Computed values

## HfNb$_{2}$Mo$_{3}$N$_{6}$ (P$\bar{6}$m2), ordered, space group P$\bar{6}$m2, 17% unlike pairs
PET-OMAD-S (machine-learned potential) results
heat of formation: -0.93 eV per atom

## In$_{3}$Al$_{2}$As$_{2}$Sb$_{3}$ (R3m)
PBE results
remark: doubtful: the gap is so narrow that the bands may be crossed or inverted
calculated smallest direct gap: 0.026 eV

## ZrMoS$_{4}$ (P$\bar{6}$m2), +1.5% uniaxial strain parallel to [11$\bar{2}$0]
GFN1-xTB (tight binding) results
average volume per atom: 19.6 Å3/atom

## HfZr$_{2}$GeO$_{8}$ (Cm)
r2SCAN results
heat of formation: -3.25 eV per atom

## LaBiAl2O6 (P4/mmm)
PBEsol results
heat of formation: -2.80 eV per atom

## Na$_{2}$CdSe$_{2}$O$_{6}$ (R$\bar{3}$m)
revTPSS results
heat of formation: -1.17 eV per atom

## fluorite-type ScH2 (Fm-3m)
r2SCAN results
average volume per atom: 9.0 Å3/atom
observed: volume = 9.12 Å³/atom (diffraction)

## zinc-blende AlN, +1.5% [111] uniaxial strain, lateral dimensions fixed
PBE+D4 results
ε$_{s}$: 8.5
observed: AlN (F-43m): static permittivity = 8.07 (film, from the ellipsometric dielectric function)

## β-NiZn (Pm$\bar{3}$m), -3.6% uniaxial strain parallel to [001]
PBE results
average volume per atom: 12.0 Å3/atom
observed: unstrained NiZn (Pm-3m): volume = 12.30 Å³/atom (diffraction)

## Sc$_{2}$Ge$_{2}$Se$_{5}$ (P$\bar{3}$m1)
vdW-DF-cx results
calculated smallest direct gap: 0.890 eV

## MoReSn2S8 (P3m1)
LDA results
density of states within about 0.4 eV of the Fermi energy: 0.247 states/eV per atom

## GaAlB$_{2}$N$_{4}$ (P3m1)
rev-vdW-DF2 results
average volume per atom: 8.4 Å3/atom

## CaB$_{2}$PtO$_{6}$ (R$\bar{3}$), biaxial ε$_{∥}$ = +1%, (10$\bar{1}$0) plane
PW91 results
remark: doubtful
CBM effective mass: 2.79 mₑ

## CoNi$_{3}$Ge$_{2}$Si$_{2}$ (Pm)
PBE results
minimum first-shell coordination distance d$_{min}$ of Si: 2.270 angstrom
longest Si bond length in the first coordination shell: 2.793 angstrom

## CuAu-I AlGaAs$_{2}$
PBE results
average volume per atom: 24.1 Å3/atom

## Ge$_{3}$Sn (P$\bar{3}$m1)
B3LYP results
remark: doubtful: the step to a band edge, which was taken from another method's bands, may not hold here
calculated smallest direct gap: 0.347 eV

## W2Se3S (Cm), +2.4% biaxial strain in the (001) plane
PET-OMAD-S+D3(BJ) (machine-learned potential) results
average volume per atom: 18.9 Å3/atom

## B$_{6}$P$_{5}$As (Cm)
PET-OMAD-S (machine-learned potential) results
G$_{VRH}$: 127.5 GPa
modulus of elasticity (Hill average): 300.1 GPa
VRH Poisson's ratio: 0.177
Vickers hardness H$_{V}$ from an empirical formula: 19.25 GPa
isotropic aggregate V$_{P}$: 9.724 km s⁻¹
polycrystalline transverse sound velocity: 6.092 km s⁻¹

## La$_{3}$AlO$_{6}$ (Amm2)
GW (G0W0 from PBE) results
calculated band-gap energy: 4.54 eV

## AuAlSe$_{2}$ (P3m1)
PET-MAD-S 1.6 (machine-learned potential) results
remark: without LO-TO splitting
ω$_{max}$(Γ): 379 cm⁻¹

## TiPtP$_{2}$Cl$_{2}$ (P2/m)
r2SCAN results
remark: doubtful
density of states within about 0.2 eV of the Fermi energy: 0.225 states/eV per atom

## W$_{2}$TaSi$_{6}$ (Fmmm)
PBE+rVV10L results
density of states within about 0.2 eV of the Fermi energy: 0.264 states/eV per atom

## PbCaTi$_{2}$O$_{6}$ (R3m), biaxial ε$_{∥}$ = -3%, (0001) plane
revPBE results
energy difference ΔE with respect to the unstrained lattice: 22.16 meV/atom
mean in-plane stress σ$_{∥}$ (positive = tensile): -9.763 GPa

## CdF$_{2}$, free-standing 2D crystal, +1% in-plane biaxial strain
LDA results
direction-averaged hole mass m$_{h}$ (harmonic mean): 1.564 mₑ
energy difference ΔE with respect to the unstrained lattice: 0.711 meV/atom
mean in-plane 2D stress (positive = tensile): 0.640 N/m